Calculated properties

| compound | space group | case | lab value | method | remark | theoretical lowest direct bandgap [eV] |
|---|---|---|---|---|---|---|
| BAl₅N₆ | R32, rhombohedral | - | - | LAK | - | 4.560 |
| Mo2SSe3 | - | sheet | - | PBE | - | 1.606 |
| KNbS3 | R3m | - | - | r²SCAN | - | 1.551 |
| 2H-AlN | - | - | band gap = 6.2 eV (2H, 300 K) | GW (G0W0 from LDA) | - | 5.847 |
| TlSbTe2 | R-3m | - | - | HSE06@PBE | - | 0.404 |
| MgZnTe2 | P3m1 | +1.6% biaxial strain in the (0001) plane, other dimensions held | - | PBE+D3(BJ) | - | 1.261 |
| HfO₂ | P4₂/nmc, tetragonal | - | HfO2 (monoclinic, P21/c): smallest direct gap = 5.61 eV (powder, 300 K, diffuse reflectance) | optB88-vdW | - | 4.963 |
| tetragonal BiOCl | P4/nmm | +4.5% uniaxial strain along [110] | unstrained BiOCl (P4/nmm): smallest direct gap = 3.5 eV (298 K, optical absorption) | HSE06@PBE | - | 3.682 |
| InAlP₂ | P4̄m2, tetragonal | -0.5% equibiaxial strain in (001) | Al0.5In0.5P (alloy, F-43m): smallest direct gap = 2.61 eV (film, 6e+17 carriers per cm³, p-type cladding layer in laser structure, photoreflectance) | PBEsol0 | - | 3.188 |
| Ga₃Al₃P₅As | Pmm2, orthorhombic | +1% [100] uniaxial strain | - | PBE+D3(BJ) | - | 1.555 |
| InAl₅N₆ | P3m1, trigonal | strained +5.4% in shear between [0001] and [112̄0] | - | RPBE | - | 1.607 |
| B3 ZnO | - | - | band gap = 3.27 eV (zinc blende) | GW (G0W0 from PBE) | - | 1.683 |
| CaCu₂ZrS₄ | Pc, monoclinic | +2.4% equibiaxial strain in (100) | - | PBE | - | 0.847 |
| zincblende GaN | F4̄3m, cubic | -2.4% equibiaxial strain in (001) | unstrained GaN (zincblende, F-43m): band gap = 3.23 eV (direct, modulated photoreflectance) | HSE06@PBE | - | 3.123 |
| Ta₂O₅ | Pmm2, orthorhombic | (001)-plane biaxial strain: -3%, cell clamped out of plane | unstrained Ta2O5 (Amm2): band gap = 4.0 eV (powder, diffuse reflectance) | PBE | - | 2.761 |
| RbPbI₂Br | Pmmm, orthorhombic | pressurized to 2 GPa | - | PBEsol | - | 2.090 |
| MgCd2S2Se | P3m1 | - | - | revTPSS | - | 1.282 |
| PbCaHf2O6 | P4/mmm | at 6 GPa | - | HSE06@PBE | - | 4.654 |
| Mg₂Zn₃SeTe₄ | R3m, rhombohedral | - | - | vdW-DF-cx | - | 0.819 |
| Ga₃AlAs₄ | Pmm2, orthorhombic | in the Ga₃AlP₄ lattice | Ga0.75Al0.25As (alloy, F-43m): band gap = 1.81 eV (film, 300 K, direct, reflectivity) | HSE06@PBE | - | 1.849 |
| In2GaP3 | P3m1 | - | - | PBEsol+D3 | - | 0.388 |
| Y₂GeSiO₇ | Cm, monoclinic | +2% [001] uniaxial strain | - | HSE06@PBE | - | 6.349 |
| MgHgSeTe | R3m | - | - | LAK | doubtful: the gap is so narrow that the bands may be crossed or inverted | 0.109 |
| SrTiO3 | P63/mmc | +2% uniaxial strain along [1-100] | unstrained SrTiO3 (cubic perovskite, Pm-3m): smallest direct gap = 3.75 eV | HSE06 | - | 3.334 |
| HgZn₄S₅ | R3m, rhombohedral | -1% [11̄00] uniaxial strain | - | PBEsol | - | 0.827 |
| Li2CdZnP2 | R3m | -1.5% uniaxial strain along [1-100] | - | HSE06@PBE | - | 1.601 |
| Zr₃Si₃N₈ | Pm, monoclinic | - | - | HSEsol | - | 3.035 |
| Na₄I₃Cl | Pm3̄m, cubic | - | - | WC | - | 3.696 |
| Sr2GaSbO6 | Fm-3m | - | - | HSE06 | - | 2.811 |
| Ga₃NAs₂ | I4̄m2, tetragonal | - | - | HSEsol | - | 0.174 |
| WMoO6 | Cmm2 | at 3 GPa | - | HSE06@PBE | - | 2.692 |
| HAlO₂ | Pmn2₁, orthorhombic | - | - | PBE+D3(BJ) | - | 5.967 |